MACE-MPA-0 (machine-learned potential) gives InAl2P2As (No. 8) a volume of 23.3 Å³/atom. PBEsol gives TiPtNiAl3 (Amm2) a volume of 13.9 Å³/atom. PBE+D3(BJ) predicts that Ta2SeS4 (C2/m) has a volume of 20.0 Å³/atom. r2SCAN predicts that ZnCdMg2O4 (No. 38) has a volume of 13.4 Å³/atom. PET-MAD-S 1.6 (machine-learned potential) predicts that Re2YSiC (No. 63) has a volume of 15.5 Å³/atom. LDA gives AlGaAs2 (No. 26) a volume of 22.3 Å³/atom. PBEsol predicts that Ga4N3As (Cm) has a volume of 13.8 Å³/atom. PBE predicts that In2AlGaN4 (Pm) has a volume of 13.5 Å³/atom. PBE gives Al3PAs2 (No. 119) a volume of 22.6 Å³/atom. rigid-ion Morse (force field) predicts that SnTiBa2O6 (No. 123) has a volume of 13.4 Å³/atom. PET-OMat-S+D3(BJ) (machine-learned potential) gives Ga2InAl3Se4S2 (No. 8) a volume of 24.3 Å³/atom. r2SCAN+D3(BJ)-ATM predicts that rutile GeO2 has a volume of 9.3 Å³/atom. In the lab, it shows a volume of 9.23 Å³/atom (diffraction). PBE predicts that WMo3ZrHf (No. 160) has a volume of 18.3 Å³/atom. PET-OMat-S+D3(BJ) (machine-learned potential) predicts that GaCsS2-mC16 (No. 15) has a volume of 30.6 Å³/atom. When GaCsS2 (C2/c) is measured, the volume is 30.83 Å³/atom (diffraction). PBE gives antifluorite Na2Se (No. 225) a volume of 26.6 Å³/atom. In the lab, it shows a volume of 26.31 Å³/atom (diffraction). PET-OMat-S (machine-learned potential) predicts that Zr7HfC5N3 (No. 8) has a volume of 12.6 Å³/atom. PBE predicts that Al2PAs (No. 160) has a volume of 22.2 Å³/atom. PET-MAD-S 1.6 (machine-learned potential) gives SiC2 (P-3m1) a volume of 9.0 Å³/atom. PET-MAD-S 1.6 (machine-learned potential) predicts that InScN2 (No. 166) has a volume of 11.9 Å³/atom. r2SCAN+D3(BJ)-ATM predicts that Te7Se5 (No. 1) (remark: doubtful: it relaxed to a cell whose proportions differ from the given one's by over 8%) has a volume of 31.8 Å³/atom. PBE gives Fe6Mn (No. 12) a volume of 11.4 Å³/atom. PET-OMat-S (machine-learned potential) predicts that Na3SbS4 (I-43m) has a volume of 23.8 Å³/atom. In the lab, Na3SbS4 (P-421c) shows a volume of 23.39 Å³/atom (diffraction). PET-OMat-S (machine-learned potential) predicts that SnSi3 (No. 156) has a volume of 23.9 Å³/atom. PBEsol gives Sn2GeSi3N8 (No. 6) a volume of 12.9 Å³/atom.